Task: estimate the HSE06 result for a (100)-oriented GaPO4 surface [I-4] (t_film = 4.9 Å).
Answer: calculated bandgap 4.85 eV
When bulk GaPO4 (P3121) is measured, the band gap is 7.1 eV.

Task: estimate the PBE result for PtTe [P63/mmc].
Answer: calculated bandgap 0.00 eV
Experiment gives PtTe (orthorhombic) a band gap of 0 eV (a metal, no gap).

Task: estimate the HSE06@PBE result for Mg2ZnSi3N6 [Cm].
Answer: calculated bandgap 2.60 eV

Task: estimate the PBEsol result for a (11-20)-oriented InGaBP3 surface [P3m1] (t_film = 3.7 Å).
Answer: calculated bandgap 1.61 eV

Task: estimate the HSE06@PBE result for NaBiTe2 [R-3m].
Answer: calculated bandgap 1.56 eV

Task: estimate the HSE06 result for InAlPAs [P3m1].
Answer: calculated bandgap 1.42 eV

Task: estimate the PBEsol result for PdIrCo6 [Pmm2].
Answer: calculated bandgap 0.00 eV

Q: What does PBE0@PBE give for Cd2PI [P3m1]?
A: The calculated bandgap is 1.52 eV.